Simulation summary

compound	symmetry	case	functional	remark	result	experiment
Y3AsS2	P-3m1	using the Sc3AsS2 cell parameters	r2SCAN	-	average nearest-neighbor distance 2.641 Å; Y-site bond length averaged over the 6 nearest neighbours 2.651 Å	-
Cr4MnCdSe8	F-43m	using the MgMnCr4Se8 cell parameters	r2SCAN	without LO-TO splitting	highest phonon wavenumber at q = 0 (without LO–TO splitting) 295 cm⁻¹	-
BaNi2Ti2O7	I4/mmm	-	HISS	not the ground state	largest on-site spin moment 1.756 μB	-
CdZnGeSe4	I-4	-	r2SCAN+D3(BJ)-ATM	doubtful: it includes the strain energy of another functional's geometry	enthalpy of mixing ΔH_mix from the I-42m end members Cd2GeSe4 and Zn2GeSe4 1.196 meV/atom	-
niobium monoarsenide (NbAs)	I4_1md	-	B3LYP	-	cell volume per atom 18.0 Å^3/atom	volume 17.39 Å³/atom (diffraction)
AgCo7	Fm-3m	using the Co7Cu cell parameters	EAM (force field)	-	lowest optical-branch frequency at the BZ center (negative for an imaginary mode) 105.3 cm⁻¹	-
CrWO4	Immm	-	optB88-vdW	doubtful: the cell's symmetry or starting geometry may have kept it from a lower structure	average DOS within approximately ±0.4 eV of the Fermi level 0.295 states/eV per atom	-
SnInAg2Sb2	R3m	-	HSE06	-	incompressibility 59 GPa	-